Calculated properties

Q: What does rMS-RPBEl give for ScPtPdCu [Pmmm]?
A: The electronic DOS in a window of about ±0.2 eV centered on the Fermi energy is 0.186 states/eV per atom and the Fermi-surface average of v_F is 4.705 10⁵ m/s.

Task: estimate the PET-MAD-S 1.6 (machine-learned potential) result for cubic ReO3 [Pm-3m, no. 221].
Answer: average volume per atom 13.1 Å^3/atom
In the lab, it shows a volume of 13.02 Å³/atom (diffraction).

Q: What does r²SCAN give for rhombohedral Sn4NiPd2 [R-3m, no. 166] (+3% uniaxial strain along [1-100]) (remark: doubtful: the k-mesh, or the interpolation on it, may be too coarse)?
A: The c is 27.50 angstrom, the shortest Pd–neighbor distance in the first coordination shell is 2.591 angstrom and the distance from palladium to the furthest atom in its first coordination sphere is 2.907 angstrom.

Task: estimate the LDA+SOC result for VMn2 [I4/mmm].
Answer: electronic DOS in a window of about ±0.2 eV centered on the Fermi energy 1.222 states/eV per atom

Task: estimate the MACE-MPA-0 (machine-learned potential) result for Ba2HfBiO6 [P-1] (remark: doubtful).
Answer: bulk modulus B 128 GPa

Task: estimate the LDA result for NaSrSb [P63/mmc].
Answer: average volume per atom 29.8 Å^3/atom

Q: What does r²SCAN give for tetragonal ZnCu2CrN [P4/mmm, no. 123]?
A: The net magnetization is 0.60 μB/atom.

Q: What does HSE06 give for In3Y4BN8 [P3m1] (at 2.5 GPa)?
A: The calculated band gap E_g is 1.12 eV.

Q: What does PET-OMat-S (machine-learned potential) give for orthorhombic Zn6Au2PdTa3 [Cmmm, no. 65]?
A: The bulk modulus B is 138 GPa.

Q: What does rMS-RPBEl give for tetragonal CoWZrSi2 [I-4m2, no. 119] (+3% biaxial strain in the (001) plane, other dimensions held)?
A: The electronic DOS in a window of about ±0.2 eV centered on the Fermi energy is 0.745 states/eV per atom, the spin polarization near E_F is -18.15 % and the maximum site-projected spin moment is 1.336 Bohr magnetons.

Q: What does AK13 give for rhombohedral Zn3CdO4 [R-3m, no. 166] (+2% biaxial strain in the (0001) plane)?
A: The calculated lowest direct bandgap is 1.175 eV.
In the lab, Zn3CdO4 (alloy, P63mc) shows a band gap of 2.46 eV (film, near-band-edge luminescence).

Q: What does LDA give for NaZnF3 [R3c]?
A: The bulk modulus B is 96 GPa.
Measurements on NaZnF3 (Pnma) find a bulk modulus of 64.98 GPa (powder, synchrotron X-ray diffraction in a diamond anvil cell).

Task: estimate the PBEsol result for tetragonal Au2NpGe2 [I4/mmm, no. 139] (+0.75% uniaxial strain along [100]) (remark: not the ground state).
Answer: spin polarization near E_F 85.04 %, maximum site-projected spin moment 3.818 Bohr magnetons, total energy per atom referenced to zero strain -0.080 meV atom⁻¹ and uniaxial stress σ (positive in tension) 0.471 GPa

Task: estimate the r²SCAN+D4 result for C7H7IN2S [P-1] (at 2 GPa).
Answer: harmonic mean of the directional hole effective masses 1.977 m₀

Q: What does PET-OMat-S (machine-learned potential) give for Pd3In2 [P-3m1]?
A: The elastic stiffness c11 is 117.7 GPa, the elastic stiffness c12 is 103.9 GPa, the elastic stiffness c13 is 62.89 GPa, the elastic stiffness c33 is 181.8 GPa and the elastic stiffness c44 is 19.82 GPa.

Q: What does r²SCAN give for monoclinic Hf3CN2 [C2/m, no. 12] (C2/m order with 44% unlike pairs)?
A: The ρ is 13.48 g cm⁻³, the average nearest-neighbour interatomic distance is 2.258 angstrom, the lattice parameter a is 16.72 angstrom, the cell parameter along the b axis is 3.221 angstrom, the c is 5.583 angstrom and the interaxial angle β in the conventional cell is 109.5 deg.